Simulation summary

Compound & Symmetry & System & Theory & Remark & CBM effective mass [m₀] & experiment \\
\hline
orthorhombic zinc metasilicate (ZnSiO3) & Imm2 & (010) biaxial strain, ε = -2% & GGA-PBEsol & - & 0.36 & - \\
trigonal Al5InN6 & P31m & - & optB88-vdW & - & 0.30 & - \\
monoclinic La2LuAlO6 & C2/m & uniaxial strain ε = -1.6% along [001] & LDA & - & 0.99 & - \\
wurtzite ZnS & P63mc & -1.5% uniaxial strain along [1-100] & LDA & - & 0.18 & unstrained ZnS (P63mc): electron mass 0.28 m_e (experimental value quoted from Madelung's 1992 compilation) \\
rhombohedral Y2Ga2AlN5 & R-3m & - & GGA-PBEsol & - & 0.33 & - \\
trigonal Ga3P2As & P3m1 & sheared by +5.4% between the [1-100] and [0001] axes & GGA-PBEsol & - & 0.17 & - \\
Sc2HfGeO7 & Cmc21 & on the lattice of Sc2TiGeO7 & GGA-PBE & - & 2.96 & - \\
trigonal CdZnSSe & P3m1 & - & LDA & - & 0.10 & - \\
orthorhombic HfZrGe2O8 & C222 & - & GGA-PBE & - & 0.56 & - \\
Sc6SSe4Te4 & - & sheet & LDA & doubtful & 0.58 & - \\
Cd3SSe2 & I-4m2 & - & GGA-PBEsol & - & 0.07 & - \\
InAlBN3 & P3m1 & - & r²SCAN & - & 0.27 & - \\
rhombohedral K2TaNbO6 & R3m & +4.5% (0001) biaxial strain, out-of-plane dimension fixed & GGA-PBE & - & 1.69 & - \\
monoclinic ScGa2Al3N6 & C2/m & - & GGA-PBEsol & doubtful & 0.63 & - \\
monoclinic SiGeO4 & P21/c & (001) biaxial strain, ε = +0.75% & mBJ & - & 0.40 & - \\
orthorhombic lithium orthotantalate (Li3TaO4) & Pmn21 & +1% strain along [001], no Poisson relaxation & r²SCAN & - & 0.69 & - \\